Computed values

When the Ta-Nb-W compound TaNb$_{2}$W$_{5}$ in Cmcm is calculated with PBEsol, the computed band gap is 0.00 eV.
When CaO$_{2}$ (calcium oxide) in C2/c is calculated with evGW0@r2SCAN, the computed band gap is 7.00 eV.
We ran HSE06 on ScBiO$_{2}$ (scandium bismuth oxide) in R$\bar{3}$m (constrained to the LuBiO$_{2}$ lattice) and found that its computed band gap is 0.00 eV.
When GaB$_{4}$NP$_{4}$ in R3m is calculated with HISS, the computed band gap is 0.00 eV.
We ran rVV10 on Pt$_{2}$Se$_{3}$ (platinum selenide) in R$\bar{3}$m and found that its computed band gap is 0.00 eV.
We ran M06-SX on ordered Pd$_{5}$AuSe$_{0.5}$S$_{0.5}$ in I4/mmm (uniaxial [001] strain of +2%) and found that its computed band gap is 0.00 eV.
We ran vdW-DF-C09 on V3AuN in P4/mmm (on the lattice of Mn3AuN) and found that its computed band gap is 0.00 eV.
We ran HSE06 on WGe2 in I4/mmm (+1.2% biaxial strain in the (110) plane) and found that its computed band gap is 0.00 eV.
When Sc$_{3}$BiO (scandium bismuth oxide) in Pm$\bar{3}$m is calculated with LDA, the computed band gap is 0.00 eV.
When WSe$_{2}$ (tungsten selenide) in P$\bar{6}$m2 (+3.6% [11$\bar{2}$0]/[1$\bar{1}$00] shear strain) is calculated with r2SCAN+rVV10, the computed band gap is 1.19 eV. As measured, unstrained WSe2 (2H, P63/mmc) has a band gap of 1.2 eV (bulk, indirect).
When tetradymite-type Bi$_{2}$Te$_{2}$Se (uniaxial strain ∥ [11$\bar{2}$0]: +4.5%, transverse dimensions constant) is calculated with r2SCAN+D3(BJ), the computed band gap is 0.41 eV. Measurements on unstrained Bi2Te2Se (kawazulite, rhombohedral tetradymite-type, R-3m) find a band gap of 0.3 eV (single crystal, 295 K, infrared reflectance with Kramers-Kronig analysis).
We ran PBEsol on the Mn-Pt compound MnPt$_{7}$ in I4/mmm (uniaxial [001] strain of +1.5%) and found that its computed band gap is 0.00 eV.
We ran r2SCAN+SOC on anatase-type ZrO$_{2}$ in I4$_{1}$/amd and found that its computed band gap is 4.51 eV. Experiment gives ZrO2 (P21/c) a band gap of 5.5 eV.
We ran r2SCAN+rVV10 on the Zr-Pt compound ZrPt$_{2}$ in Immm and found that its computed band gap is 0.00 eV.
We ran HSE12s on Bi$_{2}$OSe$_{2}$ in P4/nmm (under an applied pressure of 2 GPa) and found that its computed band gap is 1.06 eV.
We ran MS2 on NaAlS$_{2}$ (sodium aluminum sulfide) in I$\bar{4}$2d (constrained to the AgAlS$_{2}$ lattice) and found that its computed band gap is 4.34 eV.